Calculated properties

When InGaZnO4 (R3m) (-0.75% biaxial strain in the (0001) plane) is calculated with PET-OMAD-S (machine-learned potential), the total energy per atom referenced to zero strain is 1.149 meV/atom and the average in-plane stress (tensile positive) is -2.086 GPa.
When trigonal SnVMoSe₆ (P3m1, trigonal) is calculated with LDA (remark: doubtful), the electronic DOS in a window of about ±0.2 eV centered on the Fermi energy is 0.392 states/eV per atom and the spin polarization near the Fermi level is 29.02 %.
We ran LAK on tetragonal SrFeCO₂ (P4/mmm, tetragonal) and found that its electronic DOS in a window of about ±0.2 eV centered on the Fermi energy is 0.177 states/eV per atom, its spin polarization near the Fermi level is 23.66 % and its maximum spin magnetic moment on a single atom is 3.124 μ_B.
When rhombohedral ordered Al₀.₂₅Ga₀.₇₅Sb₀.₂₅P₀.₇₅ (R3m, rhombohedral) is calculated with GW (G0W0@PBEsol), the theoretical E_gap is 0.9 eV.
We ran LDA on cubic ReTe₂ (rhenium ditelluride) (Pa3̄, cubic) (remark: doubtful: it includes the strain energy of another functional's geometry) and found that its E_f is 0.3 eV/atom.
We ran GGA-PBEsol on hexagonal Ca₂PBr (P6̄m2, hexagonal) and found that its min. optical phonon freq. at Γ (imag. as negative) is 88.61 cm^-1.
We ran GFN1-xTB (tight binding) on Chevrel-phase NaMo₆Se₈ (+1.2% (0001) biaxial strain) and found that its electronic DOS in a window of about ±0.4 eV centered on the Fermi energy is 0.965 states/eV per atom, its total energy per atom referenced to zero strain is 2.355 meV/atom and its average in-plane stress (tensile positive) is 1.129 GPa.
We ran PET-OMAD-S (machine-learned potential) on rhombohedral PtCoOSe (R3m, rhombohedral) ((101̄0) biaxial strain, ε_∥ = -3.6%, ε_⊥ = 0) and found that its total energy per atom referenced to zero strain is 59.65 meV/atom and its average in-plane stress (tensile positive) is -21.91 GPa.
When rhombohedral ordered Zn₀.₅Hg₀.₅S₀.₅Se₀.₅ (R3m, rhombohedral) (+1% (0001) biaxial strain) is calculated with HSE06@PBE, the theoretical E_gap is 1.2 eV.
When tetragonal CaCuS₂ (P4/mmm, tetragonal) is calculated with MACE-MPA-0 (machine-learned potential), the E_f is -1.0 eV/atom.
We ran CHGNet 0.3.0 (machine-learned potential) on cubic Pt₃Zn (Pm3̄m, cubic) (same cell size and shape as Pt₃Sn) and found that its longitudinal sound velocity v_l (polycrystalline) is 3.259 km s⁻¹, its polycrystalline shear wave velocity is 0.583 km s⁻¹ and its θ_D from elastic constants is 77.58 K.
We ran r²SCAN on ScInGa2O6 (P-3m1) (remark: doubtful: it includes the strain energy of another functional's geometry) and found that its E_f is -2.4 eV/atom.
We ran MACE-MPA-0 (machine-learned potential) on monoclinic Co₃NiCu₄ (C2, monoclinic) (+0.5% (100) biaxial strain) and found that its mean atomic volume is 12 Å^3/atom.
We ran revPBE on monoclinic ordered PtNiGe₀.₅Si₁.₅ (Pm, monoclinic) (-1.6% (001) biaxial strain) and found that its electronic DOS in a window of about ±0.2 eV centered on the Fermi energy is 0.362 states/eV per atom.
When orthorhombic ordered Hf₀.₇₅Ti₀.₂₅O₂ (Immm, orthorhombic) ([100] axis strained uniaxially by +3%) is calculated with GGA-PBEsol (remark: doubtful), the electron band mass is 1.57 m_0.
We ran GGA-PBE on orthorhombic KScNb₂O₆ (Amm2, orthorhombic) (remark: doubtful: it includes the strain energy of another functional's geometry) and found that its E_f is -2.5 eV/atom.
When rhombohedral Y₂O₃ (yttria) (R3̄c, rhombohedral) is calculated with GGA-PBEsol, the mean atomic volume is 14 Å^3/atom. Experiment gives Y2O3 (Ia-3) a volume of 14.91 Å³/atom (diffraction).
When monoclinic Zr₂NbWC₄ (C2/m, monoclinic) ([100] axis strained uniaxially by -1.2%) is calculated with GGA-PBEsol, the electronic DOS in a window of about ±0.2 eV centered on the Fermi energy is 0.340 states/eV per atom, the total energy per atom referenced to zero strain is 2.390 meV/atom and the applied uniaxial stress (σ > 0 for tension) is -5.291 GPa.
We ran MACE-MPA-0 (machine-learned potential) on tetragonal RhAl₄ (I4/m, tetragonal) and found that its min. optical phonon freq. at Γ (imag. as negative) is 104.5 cm^-1.
When tetragonal SnZnO₂ (P4mm, tetragonal) is calculated with r2SCAN+D3(BJ), the electron band mass is 0.52 m_0.
When tetragonal PbSnO₂ (P4mm, tetragonal) is calculated with PBE+D3, the mean atomic volume is 20 Å^3/atom.
When β-silicon nitride (initial symmetry P63/m) is calculated with PBE+D3 (remark: doubtful: it includes the strain energy of another functional's geometry), the E_f is -1.2 eV/atom. As measured, it has a formation enthalpy of -828 kJ/mol (powder, 298.15 K, fluorine combustion calorimetry).
We ran GGA-PBE on PdGe (P63/mmc) (started as wurtzite) and found that its density is 7.191 g/cm³, its average nearest-neighbor distance is 2.512 angstrom, its a is 4.359 angstrom, its c-axis length is 5.025 angstrom and its shortest distance between palladium and a neighbouring atom is 2.512 angstrom.
When monoclinic Sn₂OF₂ (C2/m, monoclinic) ((001) biaxial strain, ε_∥ = +1%, ε_⊥ = 0) is calculated with r2SCAN+rVV10 (remark: doubtful: the k-points may have missed a band edge, or a crossing of bands), the orientationally averaged effective hole mass (harmonic average) is 0.969 m_0.